{"formula": "orthorhombic CaSn", "sg": "Cmcm, #63", "xc": "DFT (PBE)", "atomic volume [Å3/atom]": 30.8}
{"formula": "hexagonal MoP", "sg": "P63/mmc, #194", "case": "+1.5% [1-100] uniaxial strain", "experiment": "unstrained MoP (P-6m2): volume 14.35 Å³/atom (diffraction)", "xc": "DFT (PBE)", "atomic volume [Å3/atom]": 14.7}
{"formula": "monoclinic C3HfTa2", "sg": "C2/m, #12", "xc": "PET-OMat-S (machine-learned potential)", "bulk modulus [GPa]": 286}
{"formula": "monoclinic ordered CaW0.5Mo0.5O4", "sg": "C2, #5", "xc": "optB88-vdW", "remark": "doubtful", "electron effective mass [m_0]": 4.55}
{"formula": "hexagonal AsFW", "sg": "P-6m2, #187", "xc": "rev-vdW-DF2", "crystal density [g/cm^3]": 9.731, "mean nearest-neighbour (NN) spacing [Å]": 2.489, "length of lattice vector a [Å]": 2.876, "unit cell dimension c [Å]": 13.23, "⟨d_NN⟩ (As site, 9-fold coordination) [Å]": 2.802}
{"formula": "monoclinic Ir2NiPtSi4", "sg": "Pm, #6", "case": "-1% isotropic strain within the (100) plane", "xc": "r2SCAN meta-GGA", "d_max from Ir to its first coordination shell [Å]": 2.916, "ε_⊥ (normal to the (100) plane) [%]": 0.682}
{"formula": "rhombohedral MoN2V", "sg": "R-3m, #166", "case": "in the ZrMoN2 lattice", "xc": "DFT (PBE)", "density of states within about 0.2 eV of the Fermi energy [states/eV per atom]": 1.001, "avg. Fermi velocity v_F [10⁵ m/s]": 2.585, "spin polarization P close to the Fermi level [%]": 46.19, "maximum spin magnetic moment on a single atom [μB]": 1.640}
{"formula": "In4As3P", "sg": "P-43m", "xc": "DFT-LDA", "atomic volume [Å3/atom]": 27.0}
{"formula": "cubic perovskite CsF3Hg", "case": "+1% isotropic strain within the (001) plane", "experiment": "unstrained CsF3Hg (Pm-3m): volume 19.09 Å³/atom (diffraction)", "xc": "DFT (PBE)", "atomic volume [Å3/atom]": 20.6}
{"formula": "rhombohedral CGeSiZr", "sg": "R3m, #160", "xc": "LAK", "total density of states (TDOS) at E_F [states/eV per atom]": 0.263, "avg. Fermi velocity v_F [10⁵ m/s]": 4.007}
{"formula": "Ni", "sg": "Fm-3m", "experiment": "volume 10.94 Å³/atom (293 K, diffraction)", "xc": "DFT (PBEsol)", "atomic volume [Å3/atom]": 10.4}
{"formula": "InS", "case": "nanosheet, +2.4% uniaxial strain along the shortest lattice vector, other dimensions fixed", "xc": "DFT (PBEsol)", "remark": "doubtful", "hole effective mass m_h* harmonically averaged over directions [m_0]": 3.512}
{"formula": "tetragonal GeHfO8SiSn", "sg": "I-4m2, #119", "xc": "MACE-MPA-0 (machine-learned potential)", "bulk modulus [GPa]": 198}
{"formula": "rhombohedral ordered Ga0.5Al0.5P0.5As0.5", "sg": "R3m, #160", "case": "+1% biaxial strain in (11-20), no Poisson relaxation", "xc": "DFT (PBEsol)", "mean nearest-neighbour (NN) spacing [Å]": 2.401, "smallest first-neighbour distance of gallium [Å]": 2.381, "d_max from Ga to its first coordination shell [Å]": 2.447}
{"formula": "CoCu", "sg": "P4/nmm", "xc": "DFT (PBE)", "magnetization M [μB per atom]": 0.79}
{"formula": "monoclinic B2CoNi3", "sg": "C2, #5", "case": "-3.6% isotropic strain within the (100) plane", "xc": "DFT (PBE)", "length of lattice vector a [Å]": 6.802, "cell parameter along the b axis [Å]": 4.793, "unit cell dimension c [Å]": 6.297, "crystal density [g/cm^3]": 8.404, "mean nearest-neighbour (NN) spacing [Å]": 2.049, "smallest first-neighbour distance of boron [Å]": 2.038}